Calculated properties

Formula, Space group, System, expt., Functional, Remark, Result
Cd3HgSe2Te2, Pm, "antimony substitutional on selenium (next to 3 Cd and 1 Hg), 1 in 8", -, DFT-HSE06, "doubtful: the moment doesn't fit the electron count, so bands are partly filled on this k-mesh", computed largest energy gap near the Fermi level 0.306 eV; computed energy of the lowest unoccupied state relative to the highest occupied state 0.000 eV; net spin magnetization integrated over the cell 0.500 μ_B; largest atomic spin magnetic moment 0.134 μ_B
Ga5P3As2, Imm2, "neutral P vacancy (site 2 of 2), 50-atom cell", "undoped GaAs0.4P0.6 (alloy, F-43m): band gap 2.1 eV (300 K)", DFT-r2SCAN, -, computed largest energy gap near the Fermi level 0.351 eV; computed energy of the lowest unoccupied state relative to the highest occupied state 0.183 eV
SrCrO4, I41/a, "V substituting for Cr, 1 in 4", "undoped SrCrO4 (monazite-type, P21/c): band gap 2.45 eV (optical absorption)", DFT-HSE06, -, computed largest energy gap near the Fermi level 2.937 eV; computed energy of the lowest unoccupied state relative to the highest occupied state 0.828 eV; net spin magnetization integrated over the cell 1 μ_B; largest atomic spin magnetic moment 0.255 μ_B
Al5P4Sb, R3m, "As substituting for P (site 1 of 4), 1 in 12", -, GW (G0W0 from r2SCAN), -, computed largest energy gap near the Fermi level 0.784 eV; computed energy of the lowest unoccupied state relative to the highest occupied state 0.784 eV
Mg2CdZn2O5, Imm2, "manganese substitutional on zinc (site 1 of 2), 1 in 10", -, GW (G0W0 from r2SCAN), -, computed largest energy gap near the Fermi level 1.238 eV; computed energy of the lowest unoccupied state relative to the highest occupied state 1.238 eV
BaPbTi2O6, Amm2, -, -, r2SCANh, -, computed largest energy gap near the Fermi level 2.921 eV; computed energy of the lowest unoccupied state relative to the highest occupied state 2.921 eV
rhombohedral BiFeO3, -, "platinum substitutional on bismuth, 1 in 8", -, DD-RSH-CAM, doubtful, computed largest energy gap near the Fermi level 1.424 eV; computed energy of the lowest unoccupied state relative to the highest occupied state 1.424 eV; net spin magnetization integrated over the cell 1 μ_B; largest atomic spin magnetic moment 4.339 μ_B
CaAl2Te4, Cccm, "arsenic substitutional on tellurium (site 2 of 2), 1 in 16", -, DFT-PBEsol, -, computed largest energy gap near the Fermi level 1.150 eV; computed energy of the lowest unoccupied state relative to the highest occupied state 0.000 eV